## ScPt₂Zn₃ intermetallic (P6/mmm, no. 191), biaxially strained by +1% in the (0001) plane
r2SCAN+D3(BJ) results
DOS near EF (about ±0.2 eV): 0.529 states/eV per atom
elastic strain energy: 2.486 meV/atom
mean biaxial stress (tension positive): 2.362 GPa

## Ge₃Si₃C₂ (R3m, no. 160)
r2SCAN results
DOS near EF (about ±0.2 eV): 0.119 states/eV per atom

## CaCuGeSi2 (I4mm), on the lattice of CaPtGeSi2
PBEsol results
DOS near EF (about ±0.2 eV): 0.218 states/eV per atom
isotropically averaged Drude plasma energy: 5.424 eV
ab-plane unscreened plasma frequency: 6.395 eV
intraband plasma energy for polarisation parallel to the c axis: 2.539 eV
direction-averaged ρλ: 18.12 10⁻¹⁶ Ω m²
resistivity–mean free path product in the basal plane: 13.59 10⁻¹⁶ Ω m²

## AlZn intermetallic (I4₁/amd, no. 141)
r2SCAN results
DOS near EF (about ±0.2 eV): 0.288 states/eV per atom
average vF: 15.85 10⁵ m/s
isotropically averaged Drude plasma energy: 11.65 eV
ab-plane unscreened plasma frequency: 11.87 eV
intraband plasma energy for polarisation parallel to the c axis: 11.19 eV
direction-averaged ρλ: 6.162 10⁻¹⁶ Ω m²

## titanium niobium cobalt silicide (TiNbCoSi₂) (I4̄m2, no. 119)
PBEsol results
DOS near EF (about ±0.2 eV): 0.876 states/eV per atom
spin polarisation of the electronic states near the Fermi level: 7.32 %
maximum spin magnetic moment on a single atom: 1.063 μB

## ScHfN2 (P63/mmc)
HISS results
DOS near EF (about ±0.2 eV): 0.210 states/eV per atom

## niobium digermanide (NbGe₂) (I4/mmm, no. 139), same cell size and shape as VGe₂
HISS+SOC results
DOS near EF (about ±0.2 eV): 0.199 states/eV per atom
average vF: 9.763 10⁵ m/s

## MoTaS₂Se₂ (P6̄m2, no. 187)
LDA results
DOS near EF (about ±0.2 eV): 0.508 states/eV per atom

## NbRhCu intermetallic (I4mm, no. 107)
PBEsol results
DOS near EF (about ±0.2 eV): 0.953 states/eV per atom
average vF: 2.172 10⁵ m/s
isotropically averaged Drude plasma energy: 3.559 eV
ab-plane unscreened plasma frequency: 3.718 eV
intraband plasma energy for polarisation parallel to the c axis: 3.219 eV
direction-averaged ρλ: 12.46 10⁻¹⁶ Ω m²

## InGa₂ intermetallic (Fd3̄m, no. 227)
HSE06 results
DOS near EF (about ±0.2 eV): 0.365 states/eV per atom

## hexagonal MnCoGe (P63/mmc), +3% uniaxial strain along [11-20], other dimensions held
r2SCAN results
DOS near EF (about ±0.2 eV): 0.380 states/eV per atom
spin polarisation of the electronic states near the Fermi level: 2.28 %
maximum spin magnetic moment on a single atom: 3.709 μB
elastic strain energy: 9.554 meV/atom
uniaxial stress (tension positive): 7.879 GPa
measured: MnCoGe (hexagonal Ni2In-type, P63/mmc): ordered moment 2.4 μB (for Mn, NMR)

## PtTa2S4Se2 (C2/m)
vdW-DF-C09 results
DOS near EF (about ±0.2 eV): 0.162 states/eV per atom

## Zr₂CSb (P6₃/mmc, no. 194)
HSE06 results
DOS near EF (about ±0.2 eV): 0.426 states/eV per atom

## PtCu₂Sn₂ intermetallic (P6̄m2, no. 187)
MS0 results
DOS near EF (about ±0.2 eV): 0.260 states/eV per atom

## RuRh₂ intermetallic (Immm, no. 71)
WC results
DOS near EF (about ±0.2 eV): 0.949 states/eV per atom
average vF: 4.948 10⁵ m/s

## HfSnS₂Te₂ (P3m1, no. 156)
rVV10 results
DOS near EF (about ±0.2 eV): 0.277 states/eV per atom
modulus of rigidity (Hill average): 12.41 GPa
Hill-averaged Young's modulus: 32.99 GPa
elastic stiffness c11: 73.79 GPa
elastic stiffness c12: 36.11 GPa
elastic stiffness c13: 19.01 GPa